DFT results

r2SCAN meta-GGA gives the (1 1 0) facet of Au2 Ga1 Zr1 [Fm3̄m] (slab thickness = 9.3 Å) a γ_surf of 1.12 J m-2. AM05 gives Mo3 Ta4 W2 [P3̄m1] (remark: doubtful: it includes the strain energy of another functional's geometry) an E_form of -0.14 eV per atom. DFT-LDA predicts that Al1 Ca2 Sr1 [P4/mmm] has a DOS within ~0.2 eV of E_F of 0.989 states/eV per atom, a mean Fermi velocity ⟨v_F⟩ of 3.309 10⁵ m/s, an arithmetic mean of the Voigt and Reuss shear moduli of 14.00 GPa, a Young's modulus (Voigt–Reuss–Hill average) of 35.62 GPa, a second-order elastic constant C11 of 43.21 GPa and a second-order elastic constant C12 of 12.93 GPa. HSE06 hybrid DFT gives the (101) surface of Zr2TiGa2 [P4/mbm] (8.3 Å film) (remark: doubtful) a work function Φ of 3.62 eV. PET-OMat-S (machine-learned potential) gives Co1 Fe4 Ni11 [P4/mmm] an E_form of -0.08 eV per atom. HSE06 hybrid DFT gives calcium replacing silver in chalcopyrite silver indium selenide [I4̄2d] (1/8 substitution) a calculated largest energy gap near the Fermi level of 0.918 eV and a calculated energy gap between occupied and unoccupied states of 0.000 eV. As measured, undoped AgInSe2 (I-42d) has a band gap of 1.2 eV (powder, optical band gap). r2SCAN+D3(BJ) gives In1 S1 Sc2 [R3̄m] a DOS within ~0.4 eV of E_F of 0.460 states/eV per atom. MS-PBEl gives La2InGa [P4/mmm] a DOS within ~0.2 eV of E_F of 0.574 states/eV per atom and a mean Fermi velocity ⟨v_F⟩ of 3.578 10⁵ m/s. r2SCAN+rVV10 gives germanium replacing tin in Ba4 O12 Pb1 Sn3 [Im3̄m] (1/6 substitution) a calculated largest energy gap near the Fermi level of 0.592 eV and a calculated energy gap between occupied and unoccupied states of 0.490 eV. HSEsol predicts that the (1 0 1) facet of Ru1 Zr4 [I4/m] (slab thickness = 12.1 Å) (remark: doubtful: it includes the strain energy of another functional's geometry) has a γ_surf of 2.15 J m-2. DFT (PBEsol) predicts that the neutral tungsten vacancy (site 2 of 8) in Nb1 Ta3 W8 [P3m1] (36-atom supercell) has a DOS within ~0.4 eV of E_F of 0.602 states/eV per atom. PBE0 gives C6 Si5 Sn1 [P4̄m2] a calculated largest energy gap near the Fermi level of 2.646 eV and a calculated energy gap between occupied and unoccupied states of 2.646 eV. DFT (PBEsol) gives platinum replacing palladium in Pd2 Si2 Y1 [I4/mmm] (5.56% Pt doping) a DOS within ~0.4 eV of E_F of 0.495 states/eV per atom. DFT (PBEsol) gives Be substituting for Si in Ti3C2Si [P63/mmc] (1 in 8) a DOS within ~0.4 eV of E_F of 0.297 states/eV per atom. r2SCAN meta-GGA predicts that the neutral tin vacancy in La3 Sn2 Zn2 [Immm] (35-atom supercell) has a DOS within ~0.4 eV of E_F of 0.846 states/eV per atom. r2SCAN meta-GGA gives Ca2LuSbO6 [R-3] a calculated largest energy gap near the Fermi level of 4.422 eV and a calculated energy gap between occupied and unoccupied states of 4.422 eV. HSE06 hybrid DFT gives S3 Sb1 Sc4 Te1 [Cm] an E_form of -1.74 eV per atom. AM05 gives Pt substituting for Au in Heusler ZrAu2In [Fm-3m] (1 in 16) a DOS within ~0.4 eV of E_F of 0.328 states/eV per atom. MS1 predicts that the (0 1 0) facet of Hg2 Se1 Te2 Zn1 [Cm] (slab thickness = 8.8 Å) has a calculated band gap E_g of 1.02 eV. SG4 gives the (010) surface of LaY3S6 [P21/m] (7.9 Å film) an ionization potential of 5.46 eV. r2SCAN+rVV10 gives a neutral Na vacancy in NaCrSe2 [P-3m1] (36-atom cell) (remark: doubtful: the moment doesn't fit the electron count, so bands are partly filled on this k-mesh) a total spin moment per cell of 26.14 μ_B and a largest atomic spin magnetic moment of 3.072 μ_B. DFT (PBEsol) gives magnesium replacing indium (next to 4 Sb) in Al1 In1 P1 Sb1 [R3m] (1/8 substitution) a substitution energy of -0.57 eV. r2SCAN meta-GGA predicts that a neutral palladium-on-silver antisite (site 3 of 3) in Ag5 Pd3 [Cmmm] (32-atom simulation cell, Ag-rich chemical potentials) has a ΔE_f of 0.21 eV. r2SCAN meta-GGA gives silicon replacing carbon (site 1 of 2) in dimolybdenum carbide [P3̄1m] (1/9 substitution) a substitution energy of 2.73 eV. rVV10 gives a freestanding sheet of Mo2 S6 Se4 W3 [Cm] (2-layer) an ionization potential of 5.33 eV. HSE06 hybrid DFT gives a (101̄0) thin film of Ca1 Hg1 Sn1 (thickness ≈ 8 Å, Cd substituted for the outermost Hg) a calculated band gap E_g of 0.00 eV. DFT (PBEsol) gives strontium replacing potassium in K1 Na1 O6 Ru2 [C2/c] (1/4 substitution) (remark: not the ground state) a substitution energy of -2.30 eV. HSE06+D3 gives a freestanding sheet of In1 S1 Sb1 [Cm] (layer number N = 1) a calculated band gap E_g of 1.86 eV. r2SCAN meta-GGA predicts that In2 Lu1 O1 Sc2 Y1 [Cmcm] has a DOS within ~0.4 eV of E_F of 0.467 states/eV per atom and a ΔH_mix relative to Y₂Sc₂In₂O (I4/mmm) and Lu₂Sc₂In₂O (I4/mmm) of 1.458 meV/atom. BEEF-vdW gives Au substituting for Si in Bi2Si3O9 [P63/m] (1 in 6) a calculated largest energy gap near the Fermi level of 2.306 eV and a calculated energy gap between occupied and unoccupied states of 0.320 eV. HISS+SOC gives the (11-20) surface of Mg2STe [R3m] (10.6 Å film) (remark: doubtful: it includes the strain energy of another functional's geometry) a γ_surf of 0.36 J m-2. r2SCAN meta-GGA predicts that a neutral zirconium-on-palladium antisite in Pd1 S4 Zr2 [I4₁/amd] (28-atom host supercell, chemical potentials taken from the elemental phases) has a ΔE_f of -0.92 eV.